Formula  Space group  Case  lab value  Theory  Remark  Result
1T-PdTe₂  -  -  band gap 0 eV (a metal, no gap)  r2SCAN+D3(BJ)+SOC  -  calculated energy band gap 0.00 eV
Ni₂Pd₂Si  Cmmm, #65  1/1 superlattice  -  PBEsol  -  ΔEf -0.30 eV atom⁻¹
La₂Ce₂Au₃Ga  Pmm2, #25  1/1 superlattice  -  PBEsol  -  density 9.883 g cm⁻³; average nearest-neighbor distance 3.020 angstrom; a-axis length 3.858 angstrom; b lattice parameter 4.633 angstrom; c-axis lattice parameter 11.46 angstrom; mean bond length at the La site for 7-fold coordination 3.150 angstrom
rock-salt YN  Fm3̄m, #225  -  -  PET-OMat-S (machine-learned potential)  -  aggregate compressional wave velocity VP 7.336 km s⁻¹; aggregate shear-wave velocity VS 4.526 km s⁻¹; Debye temperature ΘD from the average sound velocity 606.2 K
In₄TeS  Cm, #8  1/1 superlattice  -  MS-PBEl  doubtful: it includes the strain energy of another functional's geometry  ΔEf -0.18 eV atom⁻¹
LaZrCo₂SiGe  P2/m, #10  1/1 superlattice  -  r2SCAN  -  mean bond length at the Ge site for 4-fold coordination 2.532 angstrom; mean bond length at the Si site for 4-fold coordination 2.454 angstrom
Fe2CuCo2NiCdGa  Pmm2  1 + 1 superlattice  -  MGGAC  -  near-Fermi-level density of states (DOS, window half-width ≈ 0.4 eV) 0.480 states/eV per atom; spin polarisation near the Fermi level -37.03 %; max. atomic spin moment ms 3.078 μ_B
KRuO₃  Pm3̄m, #221  -  -  LDA (VWN)  -  near-Fermi-level density of states (DOS, window half-width ≈ 0.4 eV) 0.746 states/eV per atom
Hf₂As  I4/mmm, #139  -  -  r2SCAN  -  V/N 19.0 Å3/atom
AgHgAl₂O₄  P6̄m2, #187  -  -  rSCAN  -  near-Fermi-level density of states (DOS, window half-width ≈ 0.4 eV) 0.301 states/eV per atom
3R-CuAlO₂  -  -  -  BLYP  -  ΔEf -2.23 eV atom⁻¹
SnPbTe2  P4/nmm  4 + 4 superlattice  -  SevenNet-0 (machine-learned potential)  -  V/N 34.1 Å3/atom
AlB₂  P6/mmm, #191  -  -  PBEsol  -  near-Fermi-level density of states (DOS, window half-width ≈ 0.4 eV) 0.125 states/eV per atom
In₂SeS  P4/nmm, #129  4/4 superlattice  -  MACE-MPA-0 (machine-learned potential)  -  V/N 24.6 Å3/atom
NbAgIrCu  Pmmm  -  -  PBEsol  -  ΔEf 0.09 eV atom⁻¹
CuSiAsS  R3m, #160  -  -  SCAN+rVV10  -  hole effective mass (harmonic mean over directions) 0.363 m0
SrGeO₃  Pm3̄m, #221  -  band gap 2.7 eV (cubic perovskite)  r2SCAN  doubtful: two programs disagree under PBEsol  calculated energy band gap 0.84 eV
HfZrNi₂Au₂Si₄  P4̄m2, #115  2/2 superlattice  -  HSE06  -  ΔEf -0.52 eV atom⁻¹
alpha-ZrSi  Pnma, #62  -  -  PBEsol  -  near-Fermi-level density of states (DOS, window half-width ≈ 0.4 eV) 0.311 states/eV per atom
Li3AgH4S4  P2  -  -  r2SCAN  -  V/N 16.2 Å3/atom
TaFe₂Pt  P4/mmm, #123  -  -  r2SCAN  -  net magnetization 0.73 Bohr magnetons per atom
SiGeS4  I-4  1 + 1 superlattice  -  MGGAC  -  CBM effective mass 0.93 m0
Ti₂CdAu  P2₁/m, #11  2/2 superlattice  -  BLYP  doubtful: it includes the strain energy of another functional's geometry  ΔEf -0.18 eV atom⁻¹
ZrNbC  P3m1, #156  3/3 superlattice  -  PBEsol  -  near-Fermi-level density of states (DOS, window half-width ≈ 0.4 eV) 0.770 states/eV per atom
Ag₆InSn  Cmmm, #65  1/1 superlattice  -  PBEsol  -  ΔEf -0.05 eV atom⁻¹
CoPdSi2  Pmn21  2 + 2 superlattice  -  HSE12  -  near-Fermi-level density of states (DOS, window half-width ≈ 0.4 eV) 0.157 states/eV per atom
LaGaTe₂  Pmn2₁, #31  -  -  TPSS  -  ΔEf -1.15 eV atom⁻¹
LaYZn₂As₂O₂  P4mm, #99  1/1 superlattice  -  LDA+U  -  V/N 17.1 Å3/atom
Eu₂Li₂Te₂HF  P4̄m2, #115  1/1 superlattice  -  PBEsol  -  net magnetization 1.75 Bohr magnetons per atom
HfMn₂Co₂Zn  P4̄m2, #115  2/2 superlattice  -  PBEsol  -  density 10.41 g cm⁻³; average nearest-neighbor distance 2.485 angstrom; a-axis length 4.741 angstrom; c-axis lattice parameter 6.690 angstrom; mean bond length at the Mn site for 6-fold coordination 2.365 angstrom; mean bond length at the Co site for 6-fold coordination 2.373 angstrom
Hf2Sc4CuAu  Pmmm  2 + 2 superlattice  -  PBEsol  -  near-Fermi-level density of states (DOS, window half-width ≈ 0.4 eV) 1.112 states/eV per atom
Pt₄CuAuIn₂  P4/mmm, #123  1/1 superlattice  -  r2SCAN  -  density 16.32 g cm⁻³; average nearest-neighbor distance 2.779 angstrom; a-axis length 4.117 angstrom; c-axis lattice parameter 7.626 angstrom; mean bond length at the Cu site for 12-fold coordination 2.805 angstrom; mean bond length at the Au site for 12-fold coordination 2.878 angstrom